DFT results

According to r²SCAN+rVV10, Ag2ZnSiSe4 (Pc) has a formation energy of -0.45 eV per atom. According to r²SCAN, Hf2CuAl3 (R-3m) has a formation energy of -0.51 eV per atom. At the r²SCAN level, a (11-23)-oriented surface of NiAs-type manganese monoantimonide shows an adsorption energy of O by r2SCAN of 0.06 eV, an adsorption energy of C by r2SCAN of 3.49 eV and an adsorption energy of C less that of O by r2SCAN of 3.42 eV. At the r²SCAN level, the (20-1) surface of Mn3As2 (C2/m) shows a surface energy of 0.79 J/m². According to r²SCAN+rVV10, AgMg2AlSe4 (I-42m) has a formation energy of -1.08 eV per atom. According to r²SCAN+rVV10, a neutral vacancy on the Se sublattice (V_Se) in RbHgSbSe3 (P21/c) (selenium chemical potential at its upper limit) has a formation energy of 1.35 eV. According to r²SCAN, Sc2PtSi3 (P21/m) has a formation energy of -0.87 eV per atom. According to HSE, NdHfSbO6 (P312) has a density of 7.12 g/cm³ and an energy above competing phases of 39 meV/atom. According to r²SCAN+rVV10, Hg8Bi (P-1) has a net magnetic moment of 0.00 μB per atom. According to r²SCAN+rVV10, antimony selenide iodide (SbSeI) (Pnma) has a density of 5.66 g/cm³, an energy above competing phases of -42 meV/atom and a cohesive energy of 2.68 eV/atom. In experiments on it, the density is 5.88 g/cm³ (298 K, X-ray). At the r²SCAN level, Gd3TlO (Pm-3m) shows a net magnetic moment of 0.00 μB per atom. According to r²SCAN, CaScBi (P4/nmm) has a surface energy of the lowest termination of the easiest face of 0.42 J/m² and a work function of the lowest termination of the easiest face of 2.22 eV. At the r²SCAN level, TiIn31P32 (P-43m) shows a calculated band gap of 0.39 eV. At the HSE level, tetragonal mercury monoxide shows a formation energy of -0.06 eV per atom. Measurements on HgO (montroydite, Pnma) find a formation enthalpy of -21.71 kcal/mol, or -0.4707 eV/atom (red form). At the r²SCAN level, YTh3 (C2/m) shows a volume of 32.2 Å³ per atom. At the r²SCAN level, HgGa4As4S (R3m) (remark: no self-trapped carrier was found) shows a hole self-trapping energy of 0.00 eV. According to the study of a defect (r²SCAN, against HSE06's band edges), Ti-site vanadium in Sc2Ti2O7 (C2/m) has a defect's formation energy in mid-gap, under the growth that favours it of -0.44 eV and a defect's formation energy in mid-gap on its cheapest site, under the growth that favours it of -0.44 eV. According to QSGW with the vertex, NaTaN2 (R-3m) has a band gap by QSGW with the vertex of 2.67 eV and a least direct gap by QSGW with the vertex of 3.30 eV. According to HSE, ScAl3N4 (Amm2) has a calculated band gap of 4.15 eV. At the GGA-PBEsol level, a (21-30)-oriented surface of Cu2ZrSn (P63/mmc) shows a surface energy of 1.60 J/m². According to r²SCAN, a (10-10)-oriented surface of Nb2Be3Al (P63/mmc) has a surface energy of 2.61 J/m². According to r²SCAN, a (10-11)-oriented surface of Zr2Ge (P-62m) has a surface energy of 1.98 J/m². According to r²SCAN, LiGe3SbTe5 (R3m) has a shear modulus of 14 GPa and a Young's modulus of 38 GPa. At the r²SCAN+rVV10 level, a (102)-oriented surface of ErZnAsO (P4/nmm) (remark: 4f levels left out) shows an ionization potential of 3.91 eV. According to a hydrogen-like model (on r²SCAN+rVV10's band mass), Li on Zn's site in ZnTe (P6422) (remark: a hydrogen-like estimate) has a defect's deepest level, from the nearer band edge of 0.02 eV and a defect's acceptor level, above the valence-band top of 0.02 eV. At the r²SCAN+rVV10 level, EuBe2N2 (I4/mcm) shows a bulk modulus of 122 GPa. At the r²SCAN level, Sc23TcSe24S24 (P1) shows a density of 4.09 g/cm³, an energy above competing phases of 94 meV/atom and a cohesive energy of 4.83 eV/atom. According to r²SCAN, Rb2Al2Sb2O7 (P-3m1) has a density of 4.10 g/cm³, an energy above competing phases of -51 meV/atom and a cohesive energy of 4.92 eV/atom. According to r²SCAN, perovskite gadolinium nickelate (Pnma) has a bulk modulus of 191 GPa. At the r²SCAN level, a (112)-oriented surface of ScIn(AsO4)2 (C2/m) shows a surface energy of 0.63 J/m². At the r²SCAN+rVV10 level, a (111)-oriented surface of YRe2SiC (Cmcm) shows a surface energy of 2.51 J/m². At the a hybrid's calculation of manganese's light (HSE06 ΔSCF on r²SCAN+U's structure, scaled to measurement) level, CaSbF5 (Cc) shows an energy of Mn²⁺'s emission of 2.125 eV.